Calculated properties

According to HSE06@PBE, InF3 (indium fluoride) [Pm-3m] (-1.2% (001) biaxial strain) has a calculated energy gap of 6.10 eV. In the lab, unstrained InF3 (R-3c) shows a band gap of 8.2 eV.
According to HSE, a nanosheet of TiS2 (titanium sulfide) has an electron affinity (EA) of 5.46 eV.
At the GGA-PBEsol level, Ta2Nb3As5 [C2/m] shows a density of states within about 0.2 eV of the Fermi energy of 0.602 states/eV per atom.
According to PBE+U, high quartz (O2Si) has a volume of 14.0 A^3/atom. Experimentally, it has a volume of 13.23 Å³/atom (diffraction).
According to AM05, MnSn3Te4 (manganese tin telluride) [Pm-3m] has a largest on-site spin moment of 4.281 μB.
At the vdW-DF-C09 level, GeMgN2 [P3m1] shows a volume of 12.3 A^3/atom.
According to GGA-PBE, ordered Mg0.5Zn0.5O [P-6m2] has a heat of formation of -2.03 eV atom⁻¹.
At the GGA-PBE level, CsCl-type LaZn [Pm-3m] (-1% biaxial strain in the (111) plane) (remark: without LO-TO splitting) shows a highest-frequency Γ mode without LO–TO splitting of 120 cm-1.
According to r²SCAN+D3(BJ), trigonal Te (remark: without LO-TO splitting) has a highest-frequency Γ mode without LO–TO splitting of 138 cm-1. As measured, it has a highest zone-centre phonon of 141.2 cm⁻¹ (powder, Raman).
At the r²SCAN level, Sr2ZrSnO6 (strontium zirconium tin oxide) [I4/m] (+1.5% equibiaxial strain in (001), other strain components zero) shows a calculated direct gap Eg,dir of 4.567 eV.
At the revPBE level, Fe [Fm-3m] (remark: doubtful) shows a volume of 10.3 A^3/atom. Measurements on it find a volume of 11.58 Å³/atom (diffraction).
At the HSE06@PBE level, ordered Ba0.5Ca0.5ZrO3 [Imm2] (under +4.5% shear between [001] and [010]) shows a calculated energy gap of 5.54 eV.
At the SevenNet-l3i5 (machine-learned potential) level, Ge2Pt7Si2 [P3m1] shows a heat of formation of -0.44 eV atom⁻¹.
According to GGA-PBEsol, TaW5Mo2 intermetallic [Pm] (+1% (010) biaxial strain) has a density of states within about 0.2 eV of the Fermi energy of 0.441 states/eV per atom, a ΔE vs. the undeformed cell of 4.756 meV/atom and an average in-plane stress (σxx + σyy)/2 (tensile > 0) of 4.778 GPa.
At the PET-OMat-S (machine-learned potential) level, Cu2PbO2 (copper lead oxide) [C2/c] (under +3.38% shear between [001] and [010]) shows a ΔE vs. the undeformed cell of 1.267 meV/atom and a σ_shear of 0.738 GPa.
According to SevenNet-0 (machine-learned potential), CN2VZr2 [P-3m1] has an elastic stiffness coefficient c44 of 52.83 GPa, a Poisson's ratio νH in the Hill approximation of 0.407, a polycrystalline longitudinal elastic wave velocity vl of 7.196 km/s, a transverse sound velocity vt of the polycrystalline aggregate of 2.850 km/s and a Debye temperature from elastic wave velocities of 426.7 K.
According to optB88-vdW, PtS3Se3Sn2 [Cm] (+0.8% (001) biaxial strain) has a volume of 23.8 A^3/atom.
According to optB88-vdW, C2HfSi [P3m1] (P3m1-ordered, unlike-pair fraction 12%) has a volume of 13.1 A^3/atom.
According to GGA-PBEsol, MgZnSnO4 (magnesium zinc tin oxide) [Imma] (+2.4% (001) biaxial strain) has a volume of 11.6 A^3/atom.
According to GGA-PBEsol, AgTaO3 (silver tantalum oxide) [R-3c] (uniaxially strained by +3% along [1-100]) has a volume of 12.0 A^3/atom. As measured, unstrained AgTaO3 (R3c) has a volume of 12.10 Å³/atom (diffraction).
At the GFN1-xTB (tight binding) level, ordered Sn0.25Si0.75 [Fmm2] (uniaxially strained by +2% along [001]) shows a ΔE vs. the undeformed cell of 2.153 meV/atom and an applied uniaxial stress (σ > 0 for tension) of 1.353 GPa.
According to SevenNet-0 (machine-learned potential), La2CuVS6 [Fm-3m] has an isotropic shear modulus μ (Hill approximation) of 20.10 GPa, a Young's modulus (Voigt–Reuss–Hill average) of 55.93 GPa, an elastic stiffness coefficient c11 of 117.2 GPa, an elastic stiffness coefficient c12 of 69.74 GPa, an elastic stiffness coefficient c44 of 17.98 GPa and a Poisson's ratio νH in the Hill approximation of 0.391.
At the GGA-PBEsol level, a nanosheet of VSnS4 (vanadium tin sulfide) (+1% in-plane uniaxial strain perpendicular to the shortest lattice vector) shows a density of states within about 0.2 eV of the Fermi energy of 0.437 states/eV per atom, a spin polarization near the Fermi level of 49.64 %, a largest on-site spin moment of 0.692 μB, a ΔE vs. the undeformed cell of 0.800 meV/atom and a uniaxial membrane stress (negative in compression) of 0.708 N/m.
According to PET-MAD-S 1.6 (machine-learned potential), CNbSiSn [P3m1] has a heat of formation of 0.66 eV atom⁻¹.